At the r²SCAN level, orthorhombic La2CoO4 (Cmce, #64) (ferromagnetic) shows a total magnetic moment per atom of 0.3 μB/atom.

According to AM05, rhombohedral NaRhBr6 (R-3, #148) (remark: doubtful: the cells may be in different spin or electronic states, so their differences needn't come from the stated change) has an average DOS within approximately ±0.2 eV of the Fermi level of 0.955 states/eV per atom.

At the HSE06 level, orthorhombic RbHg2ScTe4 (I222, #23) shows a cell volume per atom of 41 A^3/atom.

At the r²SCAN level, orthorhombic WAlO4 (Cmmm, #65) ([010] axis strained uniaxially by +0.75%) shows an average DOS within approximately ±0.2 eV of the Fermi level of 0.162 states/eV per atom, a strain energy of 0.664 meV per atom and an axial stress under uniaxial loading (tensile positive) of 2.822 GPa.

At the PET-MAD-S 1.6 (machine-learned potential) level, hexagonal Sr2PdLiAs2 (P-6m2, #187) shows a Voigt–Reuss–Hill shear modulus of 28.15 GPa, a polycrystalline Young's modulus (Hill) of 72.07 GPa, a C11 of 102.0 GPa, a C12 of 49.83 GPa, a C13 of 31.62 GPa and a C33 of 74.18 GPa.

At the PBEsol+U level, CdH12TeO9 (R3) (at 3 GPa) shows a calculated lowest direct bandgap of 4.569 eV.

According to r²SCAN, orthorhombic Zr5Tl (Cmmm, #65) has an a-axis lattice constant of 4.461 Å, a lattice parameter b of 13.93 Å, a cell length c of 4.416 Å, a calculated density of 7.995 g/cm³, a mean nearest-neighbour distance of 3.139 Å and a minimum distance from Zr to its nearest neighbors of 3.139 Å.

According to TASK, rhombohedral GdAlH6 (R-3m, #166) has a total magnetic moment per atom of 0.9 μB/atom.

According to LDA, a nanosheet of copper(II) chloride (CuCl2) has a total magnetic moment per atom of 0.0 μB/atom.

According to vdW-DF-C09, orthorhombic BaAg2SiS3Se (Cmm2, #35) (remark: doubtful: it includes the strain energy of another functional's geometry) has a heat of formation of -1.0 eV/atom.

According to rVV10, trigonal VW4S6Se4 (P3m1, #156) has a heat of formation of -0.5 eV/atom.

At the LDA level, orthorhombic iron disilicide (FeSi2) (Cmce, #64) shows a calculated VBM–CBM gap of 0.7 eV. In experiments on it, the band gap is 0.86 eV (β, 77 K, indirect, optical measurements).

At the PET-MAD-S 1.6 (machine-learned potential) level, LaPtAuGa2 (P4/nmm) shows a heat of formation of -0.9 eV/atom.

According to r2SCAN+rVV10, trigonal Ta2WVTe8 (P3m1, #156) (-1.6% (0001) biaxial strain) (remark: doubtful) has a total magnetic moment per atom of 0.1 μB/atom.

At the PBEsol level, Co3PtNi2 (P3m1) shows a cell volume per atom of 11 A^3/atom.

At the r²SCAN level, orthorhombic TaNb2W5 (Cmcm, #63) shows a calculated density of 16.10 g/cm³, a mean nearest-neighbour distance of 2.774 Å, an a-axis lattice constant of 6.419 Å, a lattice parameter b of 12.86 Å and a cell length c of 6.425 Å.

According to PET-OMat-S (machine-learned potential), tetragonal CoPd2 (I4/mmm, #139) has a Voigt–Reuss–Hill shear modulus of 70.79 GPa, a polycrystalline Young's modulus (Hill) of 184.1 GPa, a C11 of 272.0 GPa, a C12 of 71.95 GPa, a C13 of 121.9 GPa and a C33 of 209.4 GPa.

According to LDA, rhombohedral CoAg (R-3m, #166) has a total magnetic moment per atom of 0.8 μB/atom.

At the OFR2 level, hexagonal Y3Ni2AgAl3 (P-62m, #189) shows an average DOS within approximately ±0.2 eV of the Fermi level of 0.720 states/eV per atom.

At the GFN1-xTB (tight binding) level, orthorhombic Ag7Al (Pmmm, #47) (remark: doubtful: it relaxed to a cell whose proportions differ from the given one's by over 8%) shows a minimum optical phonon frequency ω_min at the Γ point (imaginary modes negative) of 54.89 1/cm.

According to r2SCAN+D3(BJ), orthorhombic tin monoxide (SnO) (Pmn2_1, #31) (-1% (100) biaxial strain) has an a-axis lattice constant of 3.312 Å, a calculated density of 5.934 g/cm³, a mean nearest-neighbour distance of 2.120 Å, a minimum distance from O to its nearest neighbors of 2.120 Å and a longest O bond length in the first coordination shell of 2.132 Å. As measured, unstrained SnO (tetragonal, P4/nmm) has a density of 6.446 g/cm³.

At the HSE06+D3(BJ) level, monoclinic HCl3 (P2_1/m, #11) shows an optical absorption threshold at 10 per micron of 4.553 eV, a R at 589 nm of 7.491 %, a real refractive index (589 nm) of 1.754, an extinction coefficient at 589 nm of 0.000, a real refractive index (193 nm) of 1.653 and an extinction coefficient at 193 nm of 0.037.

According to PBEsol+U, Li2MgSnS4 (Pc) has a directional harmonic mean hole mass ⟨1/mh*⟩⁻¹ of 0.774 mₑ.

At the r2SCAN+D3(BJ) level, NbPt2S4Se2 (C2/m) shows an average DOS within approximately ±0.2 eV of the Fermi level of 0.466 states/eV per atom.

At the SCAN+rVV10 level, monoclinic InAl2GaAs2Bi2 (Cm, #8) shows a cell volume per atom of 28 A^3/atom.

According to HSE06, trigonal La2Au6Tl (P-3m1, #164) has an incompressibility of 85 GPa.

At the HSE06 level, hexagonal molybdenum disilicide (-0.8% (10-10) biaxial strain) shows a cell volume per atom of 13 A^3/atom. As measured, unstrained MoSi2 (I4/mmm) has a volume of 13.42 Å³/atom (diffraction).

At the PBEsol level, rhombohedral FeMn3Ni3 (R3m, #160) ([0001] axis strained uniaxially by -1.6%) shows an average DOS within approximately ±0.2 eV of the Fermi level of 1.483 states/eV per atom, a strain energy of 3.927 meV per atom and an axial stress under uniaxial loading (tensile positive) of -7.826 GPa.

At the CAM-B3LYP level, C5H4N2O3S2 (P-1) shows a calculated VBM–CBM gap of 6.0 eV.

At the r²SCAN level, Rh4AuMg3 (I41/amd) (at 10 GPa) shows an average DOS within approximately ±0.4 eV of the Fermi level of 0.748 states/eV per atom.

According to LDA, tetragonal V2MnAl (P4_2/mmc, #131) has a heat of formation of -0.2 eV/atom.

According to vdW-DF-cx, tetragonal yttrium oxytelluride (Y2O2Te) (I4/mmm, #139) (+2% (110) biaxial strain) has a cell volume per atom of 19 A^3/atom.